First-principles data

Ca2CuGa3Al4 in P-4m2 was studied in HSE06, where its second-order elastic constant C33 equals 151.9 GPa, its second-order elastic constant C44 equals 40.41 GPa, its polycrystalline Poisson's ratio ν (Hill average) equals 0.237, its isotropic aggregate V_P equals 5.558 km s⁻¹, its transverse elastic wave velocity in the polycrystal equals 3.262 km s⁻¹ and its Debye temperature from elastic constants equals 399.8 K.

Within PBEsol, Ba2SrGaO in P4/mmm is found to have a second-order elastic constant C33 of 71.11 GPa, a second-order elastic constant C44 of 23.96 GPa, a polycrystalline Poisson's ratio ν (Hill average) of 0.257, an isotropic aggregate V_P of 3.653 km s⁻¹, a transverse elastic wave velocity in the polycrystal of 2.089 km s⁻¹ and a Debye temperature from elastic constants of 224.6 K.

When SiC (phase not stated) is measured, the Knoop hardness is 2500 kgf/mm² (100 g load, average), the longitudinal speed of sound is 11.7 km/s (ceramic, armour-grade tile, density 3.155 g/cm3, ultrasonic) and the transverse speed of sound is 7.2 km/s (ceramic, armour-grade tile, density 3.155 g/cm3, ultrasonic). When SiC (α, P63mc) is measured, the Poisson's ratio is 0.142 (ceramic, 298 K, sintered). Within r2SCAN, carborundum (SiC) in I-4 is found to have a second-order elastic constant C33 of 395.4 GPa, a second-order elastic constant C44 of 198.9 GPa, a polycrystalline Poisson's ratio ν (Hill average) of 0.175, an empirical-model Hv of 24.84 GPa, an isotropic aggregate V_P of 11.62 km s⁻¹ and a transverse elastic wave velocity in the polycrystal of 7.298 km s⁻¹.

Within HSE06, Fr2SnH6 in P-3m1 is found to have a second-order elastic constant C33 of 14.58 GPa, a second-order elastic constant C44 of 7.60 GPa, a polycrystalline Poisson's ratio ν (Hill average) of 0.239, an isotropic aggregate V_P of 2.101 km s⁻¹, a transverse elastic wave velocity in the polycrystal of 1.230 km s⁻¹ and a Debye temperature from elastic constants of 151.0 K.

Within r2SCAN, ordered ZnS0.75Se0.25 in P-4m2 is found to have a second-order elastic constant C33 of 104.2 GPa, a second-order elastic constant C44 of 48.39 GPa, a polycrystalline Poisson's ratio ν (Hill average) of 0.302, an isotropic aggregate V_P of 5.229 km s⁻¹, a transverse elastic wave velocity in the polycrystal of 2.785 km s⁻¹ and a Debye temperature from elastic constants of 340.4 K.

Within PBEsol, Zr3Pd2PtIn3 in P-62m is found to have a second-order elastic constant C33 of 144.8 GPa, a second-order elastic constant C44 of 77.89 GPa, a polycrystalline Poisson's ratio ν (Hill average) of 0.335, an isotropic aggregate V_P of 4.620 km s⁻¹, a transverse elastic wave velocity in the polycrystal of 2.302 km s⁻¹ and a Debye temperature from elastic constants of 287.8 K.

Within r2SCAN, ordered Ti2Sn0.5Si0.5N in P-6m2 is found to have a second-order elastic constant C33 of 310.3 GPa, a second-order elastic constant C44 of 122.3 GPa, a polycrystalline Poisson's ratio ν (Hill average) of 0.265, an isotropic aggregate V_P of 7.197 km s⁻¹, a transverse elastic wave velocity in the polycrystal of 4.067 km s⁻¹ and a Debye temperature from elastic constants of 568.6 K.

LiBa2CuAs2 in P-6m2 was studied in PBEsol, where its second-order elastic constant C33 equals 75.53 GPa, its second-order elastic constant C44 equals 33.05 GPa, its polycrystalline Poisson's ratio ν (Hill average) equals 0.222, its isotropic aggregate V_P equals 4.112 km s⁻¹, its transverse elastic wave velocity in the polycrystal equals 2.459 km s⁻¹ and its Debye temperature from elastic constants equals 276.6 K.

Within vdW-DF-C09, CsGeBiI6 in P312 (remark: doubtful: it relaxed to a cell whose proportions differ from the given one's by over 8%) is found to have a second-order elastic constant C33 of 12.85 GPa, a second-order elastic constant C44 of 4.64 GPa, a polycrystalline Poisson's ratio ν (Hill average) of 0.383, an isotropic aggregate V_P of 1.953 km s⁻¹, a transverse elastic wave velocity in the polycrystal of 0.850 km s⁻¹ and a Debye temperature from elastic constants of 79.33 K.

Within r2SCAN, Ni6CuAgAl4 in I4/mmm is found to have a second-order elastic constant C33 of 187.3 GPa, a second-order elastic constant C44 of 121.3 GPa, a polycrystalline Poisson's ratio ν (Hill average) of 0.340, an isotropic aggregate V_P of 5.879 km s⁻¹, a transverse elastic wave velocity in the polycrystal of 2.895 km s⁻¹ and a Debye temperature from elastic constants of 423.5 K.

Experimentally, Pb (Fm-3m) has a Poisson's ratio of 0.431, a longitudinal speed of sound of 2160 m/s (298 K, annealed) and a transverse speed of sound of 700 m/s (293 K). Experimentally, Pb (fcc, Fm-3m) has a Debye temperature of 88 K. Within LDA, elemental lead (Pb) in I4/mmm is found to have a second-order elastic constant C33 of 60.04 GPa, a second-order elastic constant C44 of 20.82 GPa, a polycrystalline Poisson's ratio ν (Hill average) of 0.390, an isotropic aggregate V_P of 2.417 km s⁻¹, a transverse elastic wave velocity in the polycrystal of 1.028 km s⁻¹ and a Debye temperature from elastic constants of 112.5 K.

K2Na2PoTe in P4/nmm was studied in LDA, where its second-order elastic constant C33 equals 31.75 GPa, its second-order elastic constant C44 equals 9.05 GPa, its polycrystalline Poisson's ratio ν (Hill average) equals 0.285, its isotropic aggregate V_P equals 2.994 km s⁻¹, its transverse elastic wave velocity in the polycrystal equals 1.643 km s⁻¹ and its Debye temperature from elastic constants equals 169.7 K.

Within r2SCAN, NbMnIn in P63/mmc is found to have a second-order elastic constant C33 of 215.7 GPa, a second-order elastic constant C44 of 48.51 GPa, a maximum spin magnetic moment on a single atom of 3.766 μB, an orbital contribution to the magnetic moment of the most magnetic element of 0.021 μB, a polycrystalline Poisson's ratio ν (Hill average) of 0.281 and an isotropic aggregate V_P of 4.796 km s⁻¹.

Within PBEsol, CdAl2Te4 in P-42m (on the lattice of ZnAl2Te4) is found to have a second-order elastic constant C33 of 55.65 GPa, a second-order elastic constant C44 of 22.64 GPa, a polycrystalline Poisson's ratio ν (Hill average) of 0.322, an isotropic aggregate V_P of 3.575 km s⁻¹, a transverse elastic wave velocity in the polycrystal of 1.832 km s⁻¹ and a Debye temperature from elastic constants of 197.0 K.

Within PBEsol, LuGaF6 in R-3 is found to have a second-order elastic constant C33 of 63.62 GPa, a second-order elastic constant C44 of 33.35 GPa, an isotropic aggregate V_P of 2.939 km s⁻¹, a transverse elastic wave velocity in the polycrystal of 2.184 km s⁻¹ and a Debye temperature from elastic constants of 283.1 K.

When SrPdGe3 (I4mm) is measured, the Debye temperature is 268 K (polycrystal, calorimetric, low-temperature heat capacity). SrPdGe3 in I4mm was studied in HSE06, where its second-order elastic constant C33 equals 116.3 GPa, its second-order elastic constant C44 equals 37.90 GPa, its polycrystalline Poisson's ratio ν (Hill average) equals 0.342, its isotropic aggregate V_P equals 4.170 km s⁻¹, its transverse elastic wave velocity in the polycrystal equals 2.043 km s⁻¹ and its Debye temperature from elastic constants equals 249.1 K.